Calculated properties

Within DFT (LDA), ScZr5Cu2Ga2Si7S2 in Pmmn is found to have a mass density of 5.65 g/cc, a signed distance to the hull of all other phases (positive above) of 48 meV/atom and a density of states at the Fermi level of 0.34 per eV per atom.
LiBaAl3N4 in P-1 was studied in DFT (r2SCAN), where its ΔH_f equals -1.30 eV/atom.
SnWO4 in Pbcn was studied in r²SCAN+rVV10, where its mean atomic volume equals 14.8 Å³ per atom. In experiments on SnWO4 (Pnna), the volume is 13.65 Å³/atom (diffraction).
Within r²SCAN+U, TiP2O7 in Pa-3 is found to have a mean atomic volume of 13.5 Å³ per atom.
KNaMgSnSe4 in P422 was studied in r²SCAN+rVV10, where its bulk modulus B equals 28 GPa.
hafnium dinitride in I4/mcm was studied in DFT (r2SCAN), where its modulus of rigidity (G) equals 183 GPa and its Young modulus equals 454 GPa.
Within hybrid DFT (HSE06), YAs in F-43m is found to have a ΔH_f of -1.21 eV/atom. In the lab, YAs (Fm-3m) shows a formation enthalpy of -324 kJ/mol, or -1.68 eV/atom (298 K, thermochemical tables).
Within DFT (r2SCAN), the (010) face of Al3F11 in C2/c (remark: may be polar) is found to have an E_surf of 1.13 J/m2.